Within r²SCAN, Co2Ge in Pnma is found to have a ratio of the two largest principal plasma energies (smaller/larger) of 0.84, a solar absorptivity of a planar surface of 42 %, a visible light transmission (VLT) at 10 nm film thickness of 24 %, a localized surface plasmon resonance quality factor −ε_1/ε_2 at 633 nm of 0.17, a reflectance (633 nm) of 59 % and a difference in %R between polarizations (λ = 633 nm) of 3 points.

Within r²SCAN, the (010) surface of Mg2VN3 in Cmc21 is found to have a γ_surf of 1.71 J/m^2.

Within r2SCAN+rVV10, the (105) facet of RbPb2Sn2 in I4/mmm is found to have a workfunction of 3.47 eV.

TbGa3 in P63/mmc was studied in r²SCAN, where its ρ equals 7.98 g/cm^3, its energy relative to the most stable decomposition products equals -5 meV/atom and its density of states at the Fermi energy equals 0.25 per eV per atom.

Ba2TeCl2 in P-3m1 was studied in r2SCAN+rVV10, where its phonon thermal conductivity κ_ph in the direction where it is highest, from the Boltzmann equation with r2SCAN at 300 K equals 3.43 W/m-K.

Bi2Ga4O9 in Pbam was studied in evGW0 from r2SCAN, where its minimum vertical QP gap in eigenvalue-only self-consistent GW with fixed W (evGW0) equals 5.17 eV. Experiment gives it a band gap of 2.75 eV (powder).

SbTe2Se6 in C2/m was studied in Meep, on r2SCAN+rVV10, where its WGP extinction ratio at 193 nm equals 7.3 dB and its wire grid polarizer transmission (193 nm) equals 26 %.

Within GGA-PBEsol, HoFe2Ge2 in I4/mmm (compare: elements) (remark: 4f levels left out) is found to have a GGA-PBEsol bandgap E_g of 0.00 eV. When it is measured, the band gap is 0 eV (metallic, no gap).